tetragonal BaCuSeF (P4/nmm) was studied in r2SCAN+rVV10, where its E_f equals -2.28 eV/atom.
Cu2ZnGeSe4 (I-4) was studied in revPBE, where its E_f equals -0.34 eV/atom.
Within vdW-DF3-opt2, Ti₂AlN MAX phase is found to have an E_f of -1.29 eV/atom.
Within optB88-vdW, orthorhombic dicalcium cuprate (Ca₂CuO₃) (Immm) is found to have an E_f of -2.47 eV/atom.
Within r2SCAN meta-GGA, tetragonal Ta₅Ge₃ (I4/mcm) is found to have an E_f of -0.42 eV/atom.
L12 ThRh₃ was studied in r2SCAN+rVV10, corrected for spin-orbit coupling, where its E_f equals -0.74 eV/atom. As measured, ThRh3 (Pm-3m) has a formation enthalpy of -321.7 kJ/mol (cubic, 298 K).
Heusler Ni₂TiIn was studied in PBE0, where its E_f equals -0.38 eV/atom. In the lab, Ni2TiIn (Fm-3m) shows a formation enthalpy of -114 kJ/mol, or -0.2954 eV/atom (298 K, direct reaction calorimetry).
Within revPBE, α-copper(I) thiocyanate is found to have an E_f of 0.22 eV/atom.
L21 Co₂MnGe was studied in r2SCAN+rVV10, where its E_f equals -0.30 eV/atom. In the lab, Co2MnGe (Fm-3m) shows a formation enthalpy of -127 kJ/mol (give or take 0.031, at 298 K, by direct synthesis calorimetry).
Within r2SCAN0, bixbyite-type thallium(III) oxide is found to have an E_f of -0.71 eV/atom. In experiments on it, the formation enthalpy is -395 kJ/mol, or -0.819 eV/atom.
monoclinic lanthanum oxysulfate (La₂O₂(SO₄)) (C2/c) was studied in LAK, where its E_f equals -2.99 eV/atom.
orthorhombic Ag₂PdO₂ (Immm) was studied in PBE+D3, where its E_f equals -0.18 eV/atom.
Within OFR2, 1T-PtS2 (P-3m1) is found to have an E_f of -0.44 eV/atom. Measurements on it find a formation enthalpy of -26.64 kcal/mol (298 K).
rhombohedral BiSbTeSe₂ (R3m) was studied in r2SCAN+D4, where its E_f equals -0.32 eV/atom.
Within r2SCAN0, pyrite-type ruthenium dioxide is found to have an E_f of -1.18 eV/atom. When RuO2 (tetragonal, P42/mnm) is measured, the formation enthalpy is -305 kJ/mol (298 K).
antimonselite (antimony selenide) was studied in optB88-vdW, where its E_f equals -0.26 eV/atom. In experiments on it, the formation enthalpy is -0.26678 eV/atom (298.15 K).